First-principles data

HSE06 predicts that the magnesium copper indium sulfide MgCu₂In₂S₅ (Cc) (remark: doubtful: it includes the strain energy of another functional's geometry) has an energy per atom referenced to the Cm atomic arrangement of -1.780 meV per atom.
PET-OMAD-S+D3(BJ) (machine-learned potential) gives Cs₄K₂SbP (P-6m2) (uniaxially strained by +2% along [0001], zero transverse strain) an E_strain of 1.474 meV per atom and a tension-positive uniaxial stress of 0.558 GPa.
MACE-MPA-0 (machine-learned potential) predicts that Hf3RhFe2Al3 (P-62m) has a ΔEf of -0.6 eV atom⁻¹.
GGA-PBEsol predicts that the iron rhodium oxide FeRhO₄ (I4₁md) has a ΔEf of -1.1 eV atom⁻¹.
HSE06 predicts that the yttrium palladium zinc oxide Y₂PdZnO₆ (R-3) has a CBM effective mass of 1.51 m0.
r2SCAN+D3(BJ) gives SeTe (C2/m) (-2% biaxial strain in the (001) plane) a lattice parameter along the a axis of 5.842 Å, a b-axis length of 8.664 Å, a cell parameter along the c axis of 4.953 Å, a calculated density of 5.732 g/cm³, an average nearest-neighbor distance ⟨dNN⟩ of 2.587 Å and a shortest Te–neighbor distance in the first coordination shell of 2.847 Å.
PBEsol+D3(BJ) gives C₆H₉N₃S₂ (P2₁) (under 1.5 GPa pressure) a theoretical Eg^dir of 1.879 eV.
rVV10 gives CTe2 (Ibam) (started as C2/c) (remark: doubtful: the gap is so narrow that the bands may be crossed or inverted) a theoretical Eg^dir of 0.034 eV.
LDA predicts that Cs4RhO4 (C2/m) has a total magnetic moment per atom of 0.3 μB/atom.
GGA-PBEsol predicts that Ag₂SiSe₃ (Cc) has a ΔEf of -0.2 eV atom⁻¹.
r²SCAN gives the magnesium chromium fluoride MgCrF₅ (C2/c) (up-up-down-down spin configuration) (remark: doubtful: differences from other cells or methods may come from unequal k-meshes, smearings or other settings) an energy relative to the ferromagnetically initialized state of 22.57 meV per Cr atom.
r²SCAN predicts that FeNi9Li2 (P4/mmm) has an electronic density of states near the Fermi level (within about 0.4 eV) of 0.731 states/eV per atom, a degree of spin polarisation around EF of -62.14 % and a largest local magnetic moment (spin contribution) of 3.106 μB.
r²SCAN predicts that intermetallic Mn₂CoMg (F-43m) (remark: not the ground state) has a ΔEf of 0.2 eV atom⁻¹.
GGA-PBEsol gives Ti5VAlC3 (R3m) (+0.5% uniaxial strain along [0001]) a cell volume per atom of 13 A^3/atom.
HSE06 gives the lead hafnium selenide PbHfSe₃ (Pm-3m) (remark: doubtful) a harmonic average of the effective mass of holes over crystal directions of 0.561 m0.
MS1 predicts that CoAl₂TeO₈ (Cmmm) has a largest local magnetic moment (spin contribution) of 0.609 μB.
rVV10 gives ReSnS₂Se₂ (P-3m1) a cell volume per atom of 22 A^3/atom.
MS1 gives the hafnium carbide Hf₃C₂ (P4/mbm) a ΔEf of -0.3 eV atom⁻¹.
HSE06+D3 gives AgGaP₂Se₆ (P-31c) (+1% biaxial strain in (0001), no Poisson relaxation) an average nearest-neighbor distance ⟨dNN⟩ of 2.308 Å, a shortest Se–neighbor distance in the first coordination shell of 2.196 Å and a longest Se–neighbour distance in the first coordination sphere of 2.196 Å.
r²SCAN gives intermetallic Pu₃Sn (P4mm) (biaxially strained by +1.5% in the (100) plane) an electronic density of states near the Fermi level (within about 0.4 eV) of 1.808 states/eV per atom, a largest local magnetic moment (spin contribution) of 5.459 μB, an E_strain of 1.496 meV per atom and an average in-plane normal stress (+ tensile, − compressive) of 1.016 GPa.
HSE06 predicts that Mg3Hg2STe4 (R3m) (+2% uniaxial strain along [1-100]) has a theoretical Eg^dir of 1.077 eV, an E_strain of 1.695 meV per atom and a tension-positive uniaxial stress of 0.855 GPa.
DD-r2SCANH gives Pb₂ZrO₂Se₂ (I4/mmm) (uniaxially strained by +3% along [110], zero transverse strain) a theoretical Eg^dir of 2.523 eV.
HSE06 gives Th3P4-type Sm₃S₄ (lattice parameters set to La₃S₄ values) a total magnetic moment per atom of 2.3 μB/atom.
MACE-MPA-0 (machine-learned potential) gives intermetallic Co₄Cu₅ (I4/mmm) (remark: without LO-TO splitting) a highest phonon wavenumber at q = 0 (without LO–TO splitting) of 216 cm^-1.
r²SCAN predicts that the yttrium manganese gallium germanide Y₂Mn₂Ga₂Ge (C2/m) has a cell volume per atom of 19 A^3/atom.
r2SCANh gives the lanthanum indium sulfide LaInS₂ (R-3m) a theoretical energy band gap of 2.3 eV.
GGA-PBEsol gives the cerium silver gold silicide Ce₂AgAuSi₂ (P3m1) a lattice parameter along the a axis of 4.323 Å, a cell parameter along the c axis of 7.836 Å, a calculated density of 8.397 g/cm³, an average nearest-neighbor distance ⟨dNN⟩ of 2.719 Å, a shortest Au–neighbor distance in the first coordination shell of 2.496 Å and a longest Au–neighbour distance in the first coordination sphere of 2.496 Å.
HSE03 gives intermetallic MoTa₂W₅ (Pm) an electronic density of states near the Fermi level (within about 0.2 eV) of 0.276 states/eV per atom.
HSE06 gives CuFeBr₂I₂ (P1) (biaxially strained by +1% in the (001) plane) a longest Cu–neighbour distance in the first coordination sphere of 2.610 Å and a strain along the (001) plane normal of -0.756 %.
PET-OMat-S (machine-learned potential) gives intermetallic RhAgIr₆ (P4/mmm) a lowest zone-center optical phonon frequency (negative if imaginary) of 81.71 cm^-1.
r²SCAN gives Ag2CdZn3Ga2S8 (P1) (at 6 GPa) a theoretical energy band gap of 2.3 eV.
LDA predicts that orthorhombic KCNS (uniaxial strain ε = +2% along [100]) has a cell volume per atom of 19 A^3/atom. In experiments on unstrained KCNS (Pbcm), the volume is 20.93 Å³/atom (diffraction).